First-principles data

formula, symmetry, system, functional, remark, result, experiment
rock salt lanthanum monophosphide, -, -, DFT-PBEsol, -, volume per atom 26.7 Å³/atom, volume = 27.18 Å³/atom (diffraction)
GeSi₅N₈, #166, -1.5% equibiaxial strain in (0001), DFT-PBEsol, without LO-TO splitting, maximum zone-center phonon frequency (no LO-TO splitting) 966 cm⁻¹, -
LaRh₃Si₂, #191, -, vdW-DF, -, volume per atom 17.6 Å³/atom, -
RbKAs₂F₁₂, #2, -, HSE06@PBE, -, calculated lowest direct band-gap energy E_dir 7.785 eV, -
Pb2HfTiO6, Amm2, -, DFT-PBE, without LO-TO splitting, maximum zone-center phonon frequency (no LO-TO splitting) 772 cm⁻¹, -
WAl, #67, -, DFT (LDA), -, volume per atom 15.2 Å³/atom, -
Ca₃O₂Se, #139, -, DFT-PBEsol, -, mass density 3.514 g cm⁻³; ⟨dNN⟩ 2.375 Å; lattice constant a 3.769 Å; lattice parameter c 15.38 Å; average Ca-site bond length (first coordination sphere) 2.558 Å, -
rock salt vanadium monocarbide, #225, -0.8% equibiaxial strain in (001), DFT-PBEsol, -, lowest optical phonon frequency at Γ (imaginary shown as negative) 557.8 cm⁻¹, -